DFT results

1. HfSe2, 2D sheet: revPBE electron effective mass 0.31 m_e
2. B2 FeCo [Pm-3m]: EAM (force field) volume 11 Å³/atom [lab value: volume = 11.66 Å³/atom (diffraction)]
3. La3MnBr3 [Pm-3m]: DFT (PBE) (remark: not the ground state) volume 32 Å³/atom
4. hexagonal TiWGe [P-62m, no. 189], +1% biaxial strain in the (11-20) plane: DFT (PBEsol) density of states within about 0.2 eV of the Fermi level 0.889 states/eV per atom, energy relative to the unstrained cell 2.005 meV/atom, mean in-plane stress, positive in tension 2.275 GPa
5. monoclinic TaSbO5 [Pm, no. 6], +1.2% uniaxial strain along [010]: DFT (PBEsol) uniaxial stress, positive in tension 6.484 GPa
6. rhombohedral CdSnO3 [R32, no. 155]: r2SCAN meta-GGA volume 13 Å³/atom
7. Ge3Si [P3m1], -1.5% biaxial strain in the (0001) plane: PBE0 calculated band gap 1.5 eV
8. tetragonal Ge5SnN8 [I-4, no. 82]: DFT (PBEsol) electron effective mass 0.15 m_e
9. orthorhombic GeSiO4 [Cmmm, no. 65], on the lattice of SnSiO4: DFT (PBE) (remark: doubtful) static dielectric constant 35
10. CuPt-ordered InGaAs2, +2% biaxial strain in the (0001) plane: DFT (PBE) (remark: doubtful: the gap is so narrow that the bands may be crossed or inverted) calculated smallest direct gap 0.041 eV [lab value: unstrained Ga0.5In0.5As (alloy, F-43m): band gap = 0.75 eV]
11. rhombohedral TaMoN2 [R-3m, no. 166]: r2SCAN meta-GGA calculated band gap 0.0 eV
12. R8 Ge [R-3, no. 148], -0.75% biaxial strain in the (11-20) plane: GFN1-xTB (tight binding) volume 22 Å³/atom [lab value: unstrained Ge (Fd-3m): volume = 22.64 Å³/atom (298 K, diffraction)]
13. monoclinic Ga2PAs [Cm, no. 8], on the lattice of In2PAs: DFT (PBE) mean distance to the nearest neighbour 2.600 Å, mean distance from the Ga site to its 4 nearest neighbours 2.630 Å
14. orthorhombic W2AgPt [Pmm2, no. 25]: DFT (PBEsol) formation energy 0.2 eV/atom
15. cubic LaSi2 [P4132, no. 213]: DFT (PBEsol) volume 22 Å³/atom
16. hexagonal MoCoSi [P-62m, no. 189]: MACE-MPA-0 (machine-learned potential) (remark: without LO-TO splitting) highest zone-center phonon 396 cm-1
17. tetragonal ScInN2 [P4/mmm, no. 123]: DFT-LDA (remark: doubtful) hole mass (harmonic mean over directions) 0.530 m_e
18. HfO2 [P42/nmc]: GW (G0W0@LDA) calculated band gap 6.5 eV [lab value: HfO2 (phase not stated): band gap = 5.9 eV]
19. HfMoN [Pm]: DFT-LDA (remark: doubtful: it includes the strain energy of another functional's geometry) formation energy -1.3 eV/atom
20. rhombohedral Ta5V2C6Si [R3m, no. 160]: vdW-DF-C09 density of states within about 0.4 eV of the Fermi level 0.464 states/eV per atom
21. orthorhombic Ti4GaAl3 [Pmmm, no. 47]: DFT (PBE) lattice constant a 2.825 Å, lattice constant b 5.639 Å, lattice constant c 8.087 Å, density 4.410 g/cm³, mean distance to the nearest neighbour 2.817 Å, shortest distance from Ga to its first shell of neighbours 2.820 Å
22. cubic In2O [Pn-3m, no. 224], at 2 GPa: DFT (PBEsol) density of states within about 0.2 eV of the Fermi level 0.489 states/eV per atom
23. cubic MnMg [Pm-3m, no. 221]: DFT-LDA (remark: not the ground state; doubtful) density of states within about 0.2 eV of the Fermi level 0.855 states/eV per atom, mean Fermi velocity 3.095 10⁵ m/s, spin polarisation near the Fermi level -33.54 %
24. GeSc2Se4, 2D sheet, +0.75% biaxial strain in its plane: rev-vdW-DF2 (remark: doubtful) electron affinity 5.1 eV
25. In3Ga5Se8, 2D sheet, +2% biaxial strain in its plane: HSE06@PBE ionization potential 6.2 eV
26. orthorhombic InBPAs [Pmm2, no. 25]: DFT (PBEsol) lowest optical phonon at the zone centre (negative if imaginary) 77.40 cm⁻¹
27. rock-salt LiI: r²SCAN+SOC volume 27 Å³/atom [lab value: volume = 27.00 Å³/atom (diffraction)]
28. MgCd2S3 [P63mc], +1% biaxial strain in the (10-10) plane: DFT (PBE) calculated band gap 1.5 eV
29. orthorhombic CaPbTi2O6 [Pmm2, no. 25], -0.75% uniaxial strain along [010]: DFT-LDA (remark: doubtful: it includes the strain energy of another functional's geometry) energy relative to the unstrained cell 0.189 meV/atom
30. hcp Ir [P63/mmc], +2% biaxial strain in the (0001) plane: r2SCAN meta-GGA lattice constant a 2.790 Å, lattice constant c 4.364 Å, density 21.69 g/cm³, mean distance to the nearest neighbour 2.712 Å, shortest distance from Ir to its first shell of neighbours 2.712 Å, longest distance from Ir to its first shell of neighbours 2.790 Å [lab value: unstrained Ir (Fm-3m): density = 22.5 g/cm³ (given as specific gravity)]
31. tetragonal Nb2Se5 [I4/mmm, no. 139], at 1 GPa: RPBE volume 41 Å³/atom
32. monoclinic Sn4SSeTe2 [Pm, no. 6], +1.6% biaxial strain in the (001) plane: HSE06 hybrid DFT calculated smallest direct gap 1.268 eV